Simulation summary

Calculations on a sheet of Mn2GeI6 [P-31m, #162] (2 layers) with HSEsol (remark: not the ground state) yield a total magnetic moment per atom of 1.11 μB/atom.
Calculations on Mo2SSe2Te [P-6m2] with optB88-vdW (remark: doubtful: it includes the strain energy of another functional's geometry) yield an E_form of -0.61 eV atom⁻¹.
With DFT-r2SCAN, we obtain for the (001) face of vanadium monoxide (VO) [P4/nmm, #129] (8.9 Å film) (remark: doubtful: this method may have relaxed the cell to another structure than the given one) a work function Φ of 3.61 eV.
Calculations on antimony at the selenium position (SbSe) (next to 2 Cu and 3 Sc) in ScCuSe2 [P2/m, #10] (1 in 16) with MACE-MPA-0 (machine-learned potential) yield a substitutional energy of 2.01 eV.
With MS-B86bl, we obtain for a (11-20) film of YIr2O6 (about 10 Å thick (on the ordered crystal's own axes)) (remark: not the ground state) a total magnetic moment per atom of 0.02 μB/atom.
Calculations on copper at the iridium position (CuIr) in IrRh [R-3m, #166] (1 in 16) with vdW-DF yield a DOS within ~0.4 eV of EF of 1.158 states/eV per atom.
With PBEsol+DMFT, we obtain for CaTi2In4 [I4/mmm, #139] a largest local d moment surviving at long times in the paramagnet of 0.491 μB, an instantaneous d-shell moment (maximum over sites) of 1.739 μB and a quasiparticle mass enhancement factor m*/mb of 1.345.
Calculations on Zr5TiTa2N2 [I4/mmm, #139] with DFT-r2SCAN yield an E_form of -0.73 eV atom⁻¹.
Calculations on As substituting for Bi in Pd3Bi3Sb [R-3] (1 in 12) with DFT-r2SCAN yield a DOS within ~0.4 eV of EF of 0.453 states/eV per atom.
With PET-OMat-S (machine-learned potential), we obtain for the (10-11) surface of Ir4Ni [R-3m] (7.0 Å film) a surface energy γ of 2.70 J m⁻².
Calculations on the (10-10) face of Mn2Ga2Sn [P-3m1, #164] (7.5 Å film) with DFT-r2SCAN yield a surface energy γ of 0.83 J m⁻².
Calculations on Z-phase TaCrN with MACE-MPA-0 (machine-learned potential) (remark: without LO-TO splitting) yield a highest phonon wavenumber at q = 0 (without LO–TO splitting) of 407 cm^-1.
With DFT-PBEsol, we obtain for Rb2K2Mg4BiSb3 [I4mm] a computed bandgap of 1.00 eV.
Calculations on a neutral tungsten vacancy defect (VW) in Ti2WAl [Fm-3m, #225] (32-atom cell, from the pure elements) with PET-OMat-S (machine-learned potential) yield a formation enthalpy of 0.83 eV.
Calculations on chlorine at the selenium position (ClSe) (site 5 of 5) in NbW3Se5Te3 [P1, #1] (1 in 10) with optB88-vdW yield a DOS within ~0.4 eV of EF of 0.384 states/eV per atom.
With HISS, we obtain for zirconium at the calcium position (ZrCa) (10-fold site) in Ca3SiO [Imma, #74] (1 in 18) (remark: doubtful: the moment doesn't fit the electron count, so bands are partly filled on this k-mesh) a computed largest eigenvalue gap in the neighborhood of the Fermi level of 0.399 eV, a computed HOMO-LUMO gap of 0.000 eV, a M_tot per cell of 1.25 μB and a largest on-site spin moment of 0.532 μB. Experimentally, undoped Ca3SiO (Imma) has a band gap of 0.87 eV (powder, diffuse reflectance).
With r2SCAN+D3(BJ)-ATM, we obtain for CaGaBSnO6 [R3, #146] an average electronic part of the relative permittivity of 3.375, a long-wavelength refractive index n∞ averaged over polarisation directions of 1.837 and an optical anisotropy Δn (ne − no) of -0.139.
Calculations on a neutral platinum vacancy defect (VPt) (6-fold site) in Ba3Pt7Sn2 [C2/m, #12] (36-atom cell) with HISS yield a DOS within ~0.4 eV of EF of 0.323 states/eV per atom.
With DFT-HSE06, we obtain for Sr2Pd [I4/mcm, #140] a computed bandgap of 0.00 eV.
With WC, we obtain for a neutral platinum vacancy defect (VPt) (site 2 of 5) in MoPt12In3 [P4/mmm, #123] (32-atom cell) a DOS within ~0.4 eV of EF of 0.643 states/eV per atom.
With DFT-r2SCAN, we obtain for YGe2TaO8 [I-4, #82] an a-axis lattice constant of 4.876 Å and a c-axis lattice parameter of 10.71 Å.
Calculations on Ta2Ti2Mo5 [Fmm2, #42] with EAM (force field) yield a transverse acoustic velocity vT in polycrystalline form of 2.906 km s⁻¹ and a θD^el of 380.6 K.
Calculations on SrCaCu4O4 [I-4m2, #119] with MACE-MPA-0 (machine-learned potential) yield an E_form of -1.49 eV atom⁻¹.
Calculations on the (001) surface of Nb2VC2 [C2/m] (22.1 Å film) with DFT-r2SCAN yield a computed bandgap of 0.00 eV.